First-principles data

ordered Zr0.5Ti0.5O2 (No. 11), under 3 GPa by DFT-PBEsol (remark: doubtful: the cell's symmetry or starting geometry may have kept it from a lower structure) -> computed VBM–CBM gap 3.00 eV; vs expt.: Zr0.5Ti0.5O2 (alloy, Pbcn) at ambient pressure: band gap = 3.65 eV (diffuse reflectance at room temperature)
Al3P2As (No. 44), uniaxially strained by -2.25% along [001] by DFT-PBEsol -> computed VBM–CBM gap 1.20 eV
MgZnSi2As4 (I-4), -2.4% uniaxial strain along [110] by DFT-r2SCAN -> computed VBM–CBM gap 1.53 eV
YIn2ScN4 (No. 156), under biaxial strain of +3% in the (11-20) plane, other dimensions fixed by DFT-r2SCAN -> computed VBM–CBM gap 0.98 eV
AlGa2N3 (No. 9) by PBE0@PBE -> computed VBM–CBM gap 4.24 eV; vs expt.: AlGa2N3 (alloy, P63mc): band gap = 4.09 eV (film, photoluminescence peak)
WMoS4, sheet by GLLB-SC -> computed VBM–CBM gap 2.48 eV
MoNbO5 (No. 38) by HSEsol -> computed VBM–CBM gap 0.00 eV
Cs2Pb2Cl3Br3 (P4mm) by vdW-DF-cx -> computed VBM–CBM gap 1.96 eV; vs expt.: CsPbBr1.5Cl1.5 (alloy, Pnma): band gap = 2.72 eV
WNbCN (No. 25), under biaxial strain of -4.5% in the (010) plane, other dimensions fixed by rev-vdW-DF2 -> computed VBM–CBM gap 0.00 eV
Ni4PdSi10 (No. 71) by DFT-PBE -> computed VBM–CBM gap 0.00 eV
AlSb (F-43m), +0.5% uniaxial strain along [111] by DFT-r2SCAN (remark: doubtful: the k-points may have missed a band edge, or a crossing of bands) -> computed VBM–CBM gap 1.50 eV; vs expt.: unstrained AlSb (zincblende, F-43m): band gap = 1.62 eV
Hf2PbSrO6 (No. 123) by HSE06@PBE -> computed VBM–CBM gap 4.61 eV
ordered Hf0.25Ti0.25Zr0.5O2 (No. 71) by B3LYP -> computed VBM–CBM gap 4.34 eV
Al8Cu2RhTi (No. 89) by rSCAN -> computed VBM–CBM gap 0.00 eV
ordered ThSbTe0.5Se0.5 (No. 11), under 3 GPa by HSEsol -> computed VBM–CBM gap 0.00 eV
strontium zirconium trioxide (No. 194) by DFT-HSE06 -> computed VBM–CBM gap 4.94 eV
ordered Hg0.2Zn0.8S0.6Se0.4 (No. 160) by DFT-PBEsol -> computed VBM–CBM gap 0.78 eV
CdCl2-type CoCl2 (R-3m), +1.6% uniaxial strain along [11-20] by rVV10 -> computed VBM–CBM gap 0.51 eV; vs expt.: unstrained CoCl2 (R-3m): optical gap = 3.35 eV (single crystal, charge-transfer absorption edge)
1T-hafnium(IV) selenide (No. 164) by HSE06@PBE -> computed VBM–CBM gap 1.03 eV; vs expt.: band gap = 1.1 eV
ordered Mg0.25Cd0.25Zn0.5O (No. 8) by HSE06@PBE -> computed VBM–CBM gap 2.41 eV
MoRu11 (No. 25) by rVV10 -> computed VBM–CBM gap 0.00 eV
Al2B2N3As (Pmm2) by DFT-PBE -> computed VBM–CBM gap 0.00 eV
rock-salt indium mononitride by LDA (VWN) (remark: doubtful: so small a gap may close between the k-points) -> computed VBM–CBM gap 0.03 eV; vs expt.: InN (phase not stated): band gap = 0.7 eV (approximate, revised value)
PtSn2Se6 (No. 164) by DFT (LDA) -> computed VBM–CBM gap 0.00 eV